DFT results

compound  space group  system  functional  result  expt.
titanium vanadium niobium oxide (TiV2NbO8)  Cmmm  -  DFT-r2SCAN  D(E) averaged from about 0.4 eV below to about 0.4 eV above E_F 0.310 states/eV per atom; spin polarization near E_F 98.32 %; highest spin moment of any atom 1.418 Bohr magnetons  -
AlAs2Ga2P  I-4m2  (001) biaxial strain, ε = +2%  DFT-PBE  E_strained − E_unstrained 5.992 meV atom⁻¹; average in-plane stress (tensile positive) 2.140 GPa  -
ordered Mg0.5Hg0.25Zn0.25O  Imm2  -  DFT-PBE  D(E) averaged from about 0.4 eV below to about 0.4 eV above E_F 0.061 states/eV per atom; E − E(P4mm order, 29% unlike pairs) -1.740 meV atom⁻¹  -
graphite (carbon)  P63/mmc  (0001) biaxial strain, ε = +2%  rVV10  E_strained − E_unstrained 25.70 meV atom⁻¹; average in-plane stress (tensile positive) 22.05 GPa  -
titanium tantalum carbide (TiTaC2)  R3m  (0001) biaxial strain, ε = -2%  PET-MAD-S 1.6 (machine-learned potential)  E_strained − E_unstrained 11.74 meV atom⁻¹; average in-plane stress (tensile positive) -7.154 GPa  -
C2N2Ti3V  Cm  (001) biaxial strain, ε = -1.2%  PET-MAD-S 1.6 (machine-learned potential)  volume per atom 9 A^3/atom  -
GeZrO4  R-3m  -  HSE06@PBE  computed min. direct gap 3.625 eV  -
SnGeO2  P4/nmm  -3% biaxial strain in the (001) plane  rev-vdW-DF2  E_strained − E_unstrained 19.71 meV atom⁻¹; average in-plane stress (tensile positive) -6.674 GPa  -
zircon-type yttrium arsenate  I41/amd  uniaxial [100] strain of +1.6%  DFT-PBE  lowest q = 0 optical phonon frequency ν_opt (minus sign if imaginary) 102.8 cm-1; average electronic part of the relative permittivity 3.581; n_∞ (orientational average) 1.892  -
tin carbide (Sn3C)  P-3m1  -  r2SCAN+rVV10  D(E) averaged from about 0.2 eV below to about 0.2 eV above E_F 0.373 states/eV per atom  -
CdSnSeTe  P3m1  -  PET-OMAD-S (machine-learned potential)  formation energy from the elements -0.3 eV atom⁻¹  -
GaS  P-6m2  -  PBE+D3  volume per atom 22 A^3/atom  GaS (P63/mmc): volume = 21.57 Å³/atom (diffraction)